Simulation summary

Within WC, SnCuBa (space group #187) (constrained to the BaAuSn lattice) is found to have a lowest ω_opt(Γ) (< 0 if imaginary) of 95.36 cm^-1.
PCl2Br (space group #1) (constrained to the AsCl2Br lattice) was studied in GW (G0W0@r2SCAN), where its calculated energy gap equals 4.54 eV.
Within modified Tersoff (force field), hexagonal diamond Si (+3% shear deformation between [1-100] and [0001]) is found to have a strain energy of 3.302 meV/atom and a stress in shear of 1.746 GPa.
ZnBaTe2O7 (space group #40) ((001) in-plane biaxial strain of -1%) was studied in DFT (PBEsol) (remark: without LO-TO splitting), where its top zone-centre optical mode equals 769 cm^-1.
CoGe2 (space group #64) (+1.8% shear deformation between [001] and [100]) was studied in r2SCAN+rVV10, where its electronic DOS in a window of about ±0.4 eV centered on the Fermi energy equals 0.383 states/eV per atom, its strain energy equals 1.061 meV/atom and its stress in shear equals 1.357 GPa.
Measurements on unstrained ZrGeO4 (I41/a) find a volume of 10.41 Å³/atom (diffraction). Within DFT (PBEsol), ZrGeO4 (space group #65) (ε_[100] = -1.5%, uniaxial) is found to have a mean atomic volume of 11.0 A^3/atom.
Within DFT (PBEsol), RuCaSr2O6 (space group #87) is found to have a mean atomic volume of 13.3 A^3/atom.
AlGaS2Te (space group Cc) was studied in DFT (r2SCAN) (remark: doubtful: two programs disagree under PBEsol), where its mean NN distance equals 2.341 Å.
Ga2Al3Sb5 (space group Cm) was studied in SevenNet-l3i5 (machine-learned potential), where its mean atomic volume equals 30.0 A^3/atom.
NiMgO2 (space group #141) (+2% biaxial strain in (001), no Poisson relaxation) was studied in DFT (r2SCAN) (remark: not the ground state; without LO-TO splitting), where its top zone-centre optical mode equals 502 cm^-1.
In2Ga3P3O3 (space group Pmm2) was studied in DFT (r2SCAN), where its electron band mass equals 0.20 m_e.
Within DFT (PBEsol), BaVNiAs2 (space group I-4m2) is found to have a magnetic moment of 0.20 Bohr magnetons per atom.
AlWSe4 (space group #65) was studied in WC, where its calculated energy gap equals 0.00 eV.
layered hexagonal MoMgN2 (ε = +1.6% along [11-20], all other strain components zero) was studied in hybrid DFT (HSE06), where its calculated energy gap equals 1.13 eV.
Within HISS+SOC, ZnCd2C3N6 (space group C2/m) (at 16 GPa) is found to have a mean atomic volume of 10.6 A^3/atom.
Al3As2Sb (space group #156) ((0001) in-plane biaxial strain of +2%) was studied in PBEsol+D3, where its calculated energy gap equals 0.67 eV.
Within PET-OMat-S (machine-learned potential), NbTaLi2O6 (space group #38) (remark: without LO-TO splitting) is found to have a top zone-centre optical mode of 863 cm^-1.
Cs6OTe2 (space group #225) was studied in DFT (r2SCAN), where its cell length a equals 11.57 Å, its ρ equals 4.579 g/cc and its mean NN distance equals 3.079 Å.
Within DFT (r2SCAN), LaPt2Au (space group C2/m) is found to have an electronic DOS in a window of about ±0.4 eV centered on the Fermi energy of 0.309 states/eV per atom.
Ti3AuN (space group Pm-3m) (+3% biaxial strain in the (001) plane) was studied in DFT-LDA, where its electronic DOS in a window of about ±0.2 eV centered on the Fermi energy equals 1.075 states/eV per atom and its largest atomic spin magnetic moment equals 0.001 Bohr magnetons.
Within hybrid DFT (HSE06), Zn2Ni2Co3FeN2 (space group #69) is found to have a ΔEf of -0.17 eV/atom.
PdFe3C (space group #221) was studied in DFT (PBEsol), where its mean atomic volume equals 10.8 A^3/atom.
Cs3TaO2S2 (space group Imm2) was studied in PBEsol+U (remark: doubtful), where its hole effective mass (harmonic mean over directions) equals 2.761 m_e.
Within DFT (r2SCAN), CuScBaTe3 (space group #63) is found to have a hole effective mass (harmonic mean over directions) of 0.311 m_e, a polycrystalline shear modulus in the Voigt-Reuss-Hill approximation of 23.64 GPa, an E_VRH of 59.72 GPa, a Poisson's ratio (Hill) of 0.263 and a longitudinal acoustic velocity (polycrystalline average) of 3.540 km/s.